r²SCAN+D3(BJ)-ATM predicts that Al3B5N5P3 in Cm, no. 8 has an atomic volume of 10.9 Å³ per atom.
GGA-PBEsol predicts that Hf8Co4SnSb3 in Cm, no. 8 has an atomic volume of 18.8 Å³ per atom.
r²SCAN predicts that Cu3AgNb4O12 in P1, no. 1 has an atomic volume of 11.3 Å³ per atom.
SevenNet-l3i5 (machine-learned potential) gives Ge3C2 in Imm2 an atomic volume of 14.0 Å³ per atom.
HSE predicts that TaNbW4 in P-1, no. 2 has an atomic volume of 16.4 Å³ per atom.
r²SCAN gives Ti4VGa3 in I4/mcm, no. 140 (remark: doubtful) an atomic volume of 15.8 Å³ per atom.
PET-OMAD-S (machine-learned potential) gives SrCdNi6O8 in Pm-3, no. 200 an atomic volume of 10.1 Å³ per atom.
MACE-MPA-0+D3(BJ) (machine-learned potential) predicts that AsSeCl in P3m1, no. 156 has an atomic volume of 26.0 Å³ per atom.
GGA-PBEsol predicts that Si3C2 in Imm2 has an atomic volume of 11.8 Å³ per atom.
r²SCAN predicts that Ag4Cu3 in C2/m, no. 12 has an atomic volume of 14.8 Å³ per atom.
r²SCAN gives HfPdNiAl in P-3m1, no. 164 an atomic volume of 15.5 Å³ per atom.
HSE predicts that Pb2Ta15O32 in R-3, no. 148 has an atomic volume of 12.8 Å³ per atom.
MACE-MPA-0 (machine-learned potential) gives VCo4Ga3 in I4/mmm an atomic volume of 12.0 Å³ per atom.
PET-OMat-S (machine-learned potential) gives RbK7H2Cl2Br4 in Cm an atomic volume of 34.0 Å³ per atom.
HSE gives Li2BeSi in Imm2 an atomic volume of 11.6 Å³ per atom.
r²SCAN+rVV10 predicts that Cs2NaMnH6 in P-3m1 has an atomic volume of 18.2 Å³ per atom.
r²SCAN gives Au3In2Sb2 in P-1, no. 2 an atomic volume of 24.1 Å³ per atom.
r²SCAN gives double perovskite Ba2HoNbO6 an atomic volume of 15.1 Å³ per atom.
MEAM (force field) gives CrMnFeNi5 in Immm, no. 71 an atomic volume of 11.4 Å³ per atom.
PET-MAD-S 1.6 (machine-learned potential) predicts that La3PdPtGe4 in Cm, no. 8 has an atomic volume of 23.0 Å³ per atom.
GGA-PBEsol predicts that Fe4Pt3Pd2 in C2/m, no. 12 has an atomic volume of 13.6 Å³ per atom.
HSE gives Hf2VSi2Ge in Cmmm an atomic volume of 16.3 Å³ per atom.
r²SCAN+D3(BJ) predicts that NiNb2S4Te2 in C2/m, no. 12 has an atomic volume of 21.2 Å³ per atom.
PET-OMAD-S (machine-learned potential) predicts that Ba2P in Fd-3m, no. 227 has an atomic volume of 46.8 Å³ per atom.
GGA-PBEsol predicts that Y2Pt2Sn3 in P-1, no. 2 has an atomic volume of 21.9 Å³ per atom.
GGA-PBEsol predicts that LaGaO3 in Imma, no. 74 has an atomic volume of 11.7 Å³ per atom. As measured, LaGaO3 (Pnma) has a volume of 11.74 Å³/atom (diffraction).
GGA-PBEsol predicts that BaPb2Nb2O8 in R3m has an atomic volume of 16.6 Å³ per atom.
GGA-PBEsol gives Zr3Rh2PdAl2In in Amm2, no. 38 an atomic volume of 17.5 Å³ per atom.
r²SCAN gives Y4TeS3 in Cmmm an atomic volume of 23.2 Å³ per atom.
GGA-PBEsol predicts that SrPbZr2Se6 in Pmn2_1, no. 31 has an atomic volume of 25.0 Å³ per atom.
PET-OMat-S (machine-learned potential) gives Hf4Co2SnSb in P-1, no. 2 an atomic volume of 19.6 Å³ per atom.
PET-MAD-S 1.6 (machine-learned potential) gives Ba2Sn3PbTe6 in Cm, no. 8 an atomic volume of 36.6 Å³ per atom.